Calculated properties

compound	space group	system	experimental value	method	remark	result
mcbirneyite (copper(II) orthovanadate)	-	B replacing Cu (5-fold site), 1 out of 6	undoped Cu3V2O8 (P-1): band gap = 2.18 eV (powder, diffuse reflectance)	HISS	doubtful	calculated widest gap in the density of states around EF 2.187 eV
Li2Ta3N5	C2/m	(001) surface, 9.6 Å film	-	r2SCAN+D3(BJ)	-	electronic density of states near the Fermi level (within about 0.2 eV) 0.175 states/eV per atom
gamma-TiAl	P4/mmm	point defect Co_Al, 1-in-16 replacement	-	DFT-r2SCAN	doubtful: the cells may be in different spin or electronic states, so their differences needn't come from the stated change	energy of substitution 0.5 eV
La2Rh4Ge3Si	P-4m2	Ag substituting for Rh (site 1 of 3), 1 in 16	-	PET-MAD-S 1.6 (machine-learned potential)	-	energy of substitution 1.7 eV
ScAuZnIn	F-43m	(110) surface, 9.4 Å film	-	r2SCAN+SOC	doubtful: it includes the strain energy of another functional's geometry	surface energy 1.0 J m⁻²
Mg4 Mn1 Pd5(110) slab	P4/mmm	8.5-Å-thick slab	-	r2SCAN+rVV10	not the ground state	WF 4.1 eV
Ag2 Al1 Cu2	P3m1	point defect V_Ag× (next to 6 Ag and 6 Cu), vs. pure elements, 40 atoms/cell	-	DFT-HSE06	doubtful: it includes the strain energy of another functional's geometry	ΔEf 0.8 eV
Ca1 Pb4 S5	I4/m	-	-	AM05	-	calculated widest gap in the density of states around EF 1.165 eV; calculated energy gap between occupied and unoccupied states 1.165 eV